crystal	symmetry	case	theory	remark	result	experiment
alpha-copper indium selenide (110) surface	-	10.2 Å slab	PET-MAD-S 1.6 (machine-learned potential)	-	surface energy 0.41 J/m2	-
Pt1 Si4 (101) surface	No. 125	7.3 Å slab	BLYP	doubtful: it includes the strain energy of another functional's geometry	surface energy 0.21 J/m2	-
Nb2 O8 Sc1 Y1	No. 3	-	MACE-MPA-0 (machine-learned potential)	-	volume 12.7 Å³/atom	-
ordered BTa0.5Nb0.5O4	No. 119	-	GGA-PBE	-	bulk modulus 262 GPa	-
ordered Sc0.8In0.2N	No. 87	-	PET-OMAD-S (machine-learned potential)	-	energy of formation -1.62 eV/atom	-
O4 Ru1 W1 (010) surface	No. 65	13.7 Å slab	GGA-PBEsol	-	density of states within about 0.2 eV of the Fermi level 0.467 states/eV per atom	-
Pd1 Pt1 Si1 (110) surface	No. 216	6.1 Å slab	GGA-PBE	-	density of states within about 0.2 eV of the Fermi level 0.233 states/eV per atom	-
Bi1 Sb5 Se3 Te6	No. 1	neutral Se-on-Sb antisite (site 1 of 5), 30-atom host supercell, chemical potentials taken from the elemental phases	PET-OMat-S+D3(BJ) (machine-learned potential)	-	defect formation energy 0.91 eV	-
Sb2 Se1 Te2 (010) surface	No. 12	4.2 Å slab	GGA-PBEsol	-	ionization energy 4.80 eV	-
molybdenum tetraboride	No. 71	-	PET-OMat-S (machine-learned potential)	without LO-TO splitting	top optical phonon 824 cm-1	-
Bi1 Sb1 Te3	No. 26	neutral Bi vacancy defect (site 2 of 2), 40-atom host supercell, chemical potentials taken from the elemental phases	PET-OMat-S+D3(BJ) (machine-learned potential)	-	defect formation energy 1.67 eV	-
Ge1 Pt3 (010) surface	No. 12	11.7 Å slab	GGA-PBE	-	surface energy 1.91 J/m2	-
Au	Fm-3m	-	SevenNet-0 (machine-learned potential)	-	volume 18.1 Å³/atom	volume 16.88 Å³/atom (293 K, diffraction)
ordered Mg0.5Zn0.5Al2Se4	No. 216	-	GGA-PBEsol	-	density 4.568 g/cm³; mean distance to the nearest neighbour 2.507 Å; lattice constant a 10.64 Å; mean distance from Zn to its 4 nearest neighbours 2.474 Å; mean distance from Mg to its 4 nearest neighbours 2.513 Å	-
Co3Si2	P-6m2	(11-20) surface, 7.5 Å film	LDA	-	work function 5.21 eV	-
LaAu2	Imma	neutral Au vacancy, 24-atom cell, La-rich	GGA-PBE	-	defect formation energy -0.01 eV	-
ordered Cs0.5Rb0.5Cl	No. 123	-	GGA-PBEsol	-	static permittivity 6.1	-
hcp Ni	P63/mmc	(0001) surface, 16.1 Å film	WC	doubtful: it includes the strain energy of another functional's geometry	surface energy 2.19 J/m2	Ni (Fm-3m): mean surface energy 1.9 J/m² (at high temperature, weighted wire creep)
L10 NiPd (110) surface	No. 123	7.7 Å slab	EAM (force field)	-	surface energy 1.64 J/m2	-
Mo1 Si2 Ti1	No. 25	substitutional Zn on the Si site (next to 2 Mo, 6 Si and 4 Ti), substituted fraction x = 1/16	LDA	-	substitution energy 1.03 eV	-
ordered AlP0.75As0.25	No. 115	neutral As vacancy defect, biaxially strained by +1.5% in the (001) plane, supercell of 32 atoms, pure-element chemical potentials	GGA-PBEsol	doubtful: it includes the strain energy of another functional's geometry	defect formation energy 4.09 eV	-
CdZn2Se3	P63mc	(10-10) surface, 7.1 Å film	GGA-PBEsol	-	surface energy 0.31 J/m2	-
tantalum(III) nitride	No. 194	-	GGA-PBE	-	density of states within about 0.2 eV of the Fermi level 0.260 states/eV per atom; mean Fermi velocity 4.780 10⁵ m/s	-
Hf1 S3 Se1 Sn1	-	free-standing 2D crystal	r²SCAN	-	lattice constant a 3.687 Å; lattice constant b 12.89 Å; mean distance to the nearest neighbour 2.566 Å; height between the outermost atoms 3.218 Å; mean distance from Sn to its 6 nearest neighbours 2.610 Å; mean distance from Hf to its 6 nearest neighbours 2.590 Å	-